Simulation summary

| Formula | Symmetry | Theory | Remark | Formation energy [eV per atom] | measured |
|---|---|---|---|---|---|
| MgScSn6 | P4/mmm | DFT-PBEsol | - | -0.22 | - |
| hafnium niobium molybdenum carbide Hf2Nb3MoC4 | P3m1 | PET-OMat-S (machine-learned potential) | - | -0.40 | - |
| LaTaSbO6 | P312 | DFT (LDA) | doubtful: it includes the strain energy of another functional's geometry | -2.80 | - |
| Ta-W-Co-Al compound TaWCoAl6 | P2 | PET-OMat-S (machine-learned potential) | - | -0.14 | - |
| uranium cobalt antimonide UCoSb | F-43m | BEEF-vdW | doubtful | -0.34 | - |
| Zn5CdSiO8 | Immm | DFT-HSE06 | - | -1.63 | - |
| lithium peroxide | Fm-3m | DFT (LDA) | - | -1.11 | Li2O2 (P63/mmc): formation enthalpy -151.9 kcal/mol (298 K) |
| copper cadmium lead telluride Cu2CdPbTe4 | I-42m | N12 | - | -0.12 | - |
| V-Co-Pt compound V3Co2Pt | P4/mmm | AM05 | - | -0.29 | - |
| Y-Ni-Au compound Y3Ni2Au3 | P-62m | DFT-PBEsol | - | -0.70 | - |
| VSiC2 | P3m1 | DFT (LDA) | doubtful: it includes the strain energy of another functional's geometry | 0.07 | - |
| Ti-Pd compound TiPd3 | Pmmn | DFT-r2SCAN | - | -0.63 | TiPd3 (P63/mmc): formation enthalpy -260 kJ/mol |
| Ta-Au compound TaAu | P4/mmm | DFT-PBEsol | - | -0.08 | - |
| ScAlPAs | Cm | SCAN+rVV10 | - | -0.84 | - |
| HfZr7N8O4 | Imm2 | DFT-r2SCAN | - | -2.37 | - |
| Au-In compound Au5In | P-62m | DFT (LDA) | - | -0.10 | - |